DFT results

In the lab, MgMoO4 (C2/m) shows an optical gap of 4.97 eV (the energy at which the edge's Urbach tails converge, from 100 to 500 K, by optical absorption, on a single crystal).
Task: estimate the DD-r2SCANH result for Sn substituting for Mo (site 2 of 2) in β-MgMoO4 (C2/m) (1 in 4) (remark: doubtful).
Answer: calculated widest gap near the Fermi level 3.793 eV

Experimentally, bulk AuGa (B31) has a band gap of 0 eV (a metal, no gap).
Q: What does GGA-PBEsol give for the (112̄0) facet of AuGa (P6₃/mmc) (7.7 Å thick film)?
A: The calculated band gap is 0.00 eV.

Task: estimate the EAM (force field) result for Pd3Cu2Au3 (Amm2).
Answer: volume 14.9 Å³ per atom

Task: estimate the HSE06 hybrid DFT result for the (100) surface of Pd2GeSi (P21) (9.8 Å film).
Answer: density of states within about 0.2 eV of the Fermi level 0.211 states/eV per atom

Q: What does DFT-LDA give for the (100) facet of FeRhPd (P4/nmm) (6.7 Å thick film) (remark: doubtful: it includes the strain energy of another functional's geometry)?
A: The surface energy is 2.76 J/m².

Task: estimate the HSE06+D3(BJ) result for a 2D sheet of InGeS₃ (C2/m) (2 ML).
Answer: ionization energy 6.10 eV

Q: What does HSE06 hybrid DFT give for a Br-on-S substitution (Br_S) (6-fold site) in Nb₃S₄ (P6₃/m) (site fraction 1/16) (remark: doubtful: it includes the strain energy of another functional's geometry)?
A: The substitution energy is 1.84 eV.

Q: What does r2SCAN meta-GGA give for a (001) slab of Au₄Ag₃In₂ (approximately 8 Å thick, indexed in the ordered unit cell, with Ni on the outermost Ag sites)?
A: The density of states within about 0.2 eV of the Fermi level is 0.518 states/eV per atom.

Q: What does SCAN+rVV10 give for the (101̄0) facet of Fe (P6/mmm) (7.8 Å thick film) (remark: doubtful)?
A: The magnetic moment is 2.69 μB per atom.

Task: estimate the vdW-DF3-opt1 result for a Hf-on-Ti substitution (Hf_Ti) in ZrTi₂H₄ (Fd3̄m) (site fraction 1/16) (remark: doubtful: it includes the strain energy of another functional's geometry).
Answer: substitution energy 0.38 eV

Q: What does HISS give for the (112̄0) facet of Sc₄Pt₂CuZn (R3̄m) (4.6 Å thick film) (remark: doubtful: it includes the strain energy of another functional's geometry)?
A: The surface energy is 1.30 J/m².

Task: estimate the HSE06 hybrid DFT result for the (112̄0) facet of InAl₃N₂As₂ (P3m1) (9.1 Å thick film).
Answer: calculated band gap 0.85 eV